First-principles data

r2SCAN gives KTa4O8F5 [C222_1] a volume of 14.7 Å³ per atom.

r²SCAN+rVV10 predicts that Tl5Te3 [I4/mcm] has a volume of 31.7 Å³ per atom. Measurements on it find a volume of 31.37 Å³/atom (diffraction).

r2SCAN predicts that Rb2GeBr6 [Fm-3m] has a volume of 32.7 Å³ per atom.

r2SCAN predicts that ThCuTl [P6_3mc] has a volume of 23.8 Å³ per atom.

r2SCAN gives Ni4AlB4 [Immm] a volume of 8.6 Å³ per atom.

r²SCAN+rVV10 gives FeSe2 [Pa-3] a volume of 15.8 Å³ per atom. As measured, FeSe2 (Pnnm) has a volume of 16.48 Å³/atom (50 K, diffraction).

PBEsol predicts that Li5Pt3Sb3 [I-4m2] has a volume of 16.4 Å³ per atom.

r2SCAN predicts that Ti2TaB4 [Imm2] has a volume of 9.9 Å³ per atom.

r²SCAN+rVV10 gives Ca2SbI [R-3m] a volume of 34.2 Å³ per atom.

r2SCAN gives LiCuF4 [I4/mcm] a volume of 10.4 Å³ per atom.

r²SCAN+rVV10 predicts that Mg3NF3 [Pm-3m] has a volume of 10.5 Å³ per atom. Experiment gives Mg3NF3 (Pm-3m) a volume of 10.71 Å³/atom (diffraction).

HSE06 predicts that chalcopyrite MgSiAs2 [I-42d] has a volume of 23.4 Å³ per atom.

r2SCAN predicts that Sr2Hg [I4/mmm] has a volume of 38.9 Å³ per atom.

r2SCAN gives SrHgSn [P6_3mc] a volume of 29.2 Å³ per atom.

r2SCAN predicts that CuZn3RhO5 [P3m1] has a volume of 11.8 Å³ per atom.

HSE06+D3 predicts that Zn2SeBr2 [P-4m2] has a volume of 25.7 Å³ per atom.

r2SCAN gives Ba2PdSn [Amm2] a volume of 36.2 Å³ per atom.

HSE06 gives LiMgGaTeO6 [R3] a volume of 10.0 Å³ per atom.

r2SCAN predicts that BaSrPt [Pnma] has a volume of 38.1 Å³ per atom.

r2SCAN predicts that LuZrF7 [P2_1] has a volume of 15.0 Å³ per atom.

r²SCAN+rVV10 predicts that KSn3P3 [P3m1] has a volume of 26.3 Å³ per atom.

r2SCAN gives CaPdZn [Pnma] a volume of 19.9 Å³ per atom.

r²SCAN+rVV10 gives Cs2NaBiBr6 [Fm-3m] a volume of 36.4 Å³ per atom.

r2SCAN gives CaLa2H4O2 [Imm2] a volume of 14.8 Å³ per atom.

r²SCAN+rVV10 gives Cs2HfCl6 [P-3m1] a volume of 29.7 Å³ per atom.

r2SCAN predicts that ThBe13 [Fm-3c] has a volume of 9.9 Å³ per atom. Measurements on it find a volume of 10.03 Å³/atom (diffraction).

r²SCAN+rVV10 gives Na4CdAs2 [R-3m] a volume of 27.8 Å³ per atom.

r2SCAN gives Hg3AsS4Cl [P6_3mc] a volume of 25.1 Å³ per atom.

r2SCAN gives Zn2SiO4 [I-42d] a volume of 11.3 Å³ per atom. As measured, Zn2SiO4 (R-3) has a volume of 12.52 Å³/atom (diffraction).

r2SCAN predicts that CaYPd4Au2 [P4/mmm] has a volume of 17.7 Å³ per atom.

r2SCAN predicts that BaZnInP2 [R-3m] has a volume of 25.1 Å³ per atom.

r2SCAN predicts that IrAs [Pnma] has a volume of 16.0 Å³ per atom.